Computed values

Formula  Symmetry  Theory  Remark  Result  experiment
LaCu2  P6/mmm  B3LYP  -  volume per atom 22.1 Å^3/atom  volume 20.81 Å³/atom (diffraction)
bcc Ba  -  vdW-DF3-opt2  -  volume per atom 58.5 Å^3/atom  volume 63.44 Å³/atom (300 K, diffraction)
neodymium orthoferrite (FeNdO3)  -  HSE06+D3  4f moments left out  spin moment of iron 3.96 Bohr magnetons  ordered moment 4.57 μB (for Fe, 43 K, neutron powder diffraction)
B1 NY  -  r2SCAN0  -  unit cell dimension a 4.882 Å  a = 4.877 Å (NaCl type, 296 K)
spessartine (Al2Mn3O12Si3)  -  HSEsol  -  C33 318 GPa; C44 94.0 GPa; C66 94.0 GPa  C44 95.2 GPa (spessartite, garnet, single crystal, 298 K, 95 mol% spessartite)
B11Li6O22Rb5  No. 5  r2SCAN0  -  unit cell dimension a 11.585 Å; unit-cell parameter b 7.067 Å; unit-cell parameter c 13.704 Å; interaxial angle β 107.06 °  -
wakefieldite-(Nd) (NdO4V)  -  PBE0  the highest of several in any direction  zone-center LO phonon frequency 979 1/cm  -
α-AlC2Ti3  -  OFR2  the same as without the splitting, since it is a metal in OFR2  maximum phonon frequency at Γ with the non-analytical term correction 667 1/cm  -
ZnCr2O4  Fd-3m  r2SCANh  -  shear modulus (isotropic average) 82.3 GPa; effective isotropic Young modulus Y 218 GPa; isotropic Poisson's ratio 0.324; C11 291 GPa; C12 164 GPa; C13 164 GPa  -
CGeTi2 MAX phase  -  rVV10  -  volume per atom 13.7 Å^3/atom  -
PbSiO3  P2/c  r2SCAN  -  formation energy -2.37 eV per atom  formation enthalpy -273.83 kcal/mol (alamosite)
corundum-type Mg4O9Ta2  -  r2SCAN, corrected for spin-orbit coupling  -  computed bandgap 4.79 eV  -
rock salt NTi  -  optB86b-vdW  without LO-TO splitting  maximum zone-center phonon frequency (no LO-TO splitting) 528 1/cm  -
perovskite O3TiY  No. 62  BEEF-vdW  the same as without the splitting, since it is a metal in BEEF-vdW  maximum phonon frequency at Γ with the non-analytical term correction 503 1/cm  -
zabuyelite (Li2CO3)  C2/c  r2SCAN+rVV10  -  static ε_r 5.3  static permittivity 4.9 (291 K, at 0.2 MHz)
rock salt CHf  No. 225  PBEsol, Reuss's bound at 300 K, on the crystal relaxed again in that  -  bulk modulus B_0 242 GPa  bulk modulus 242 GPa (B1 NaCl, 298 K)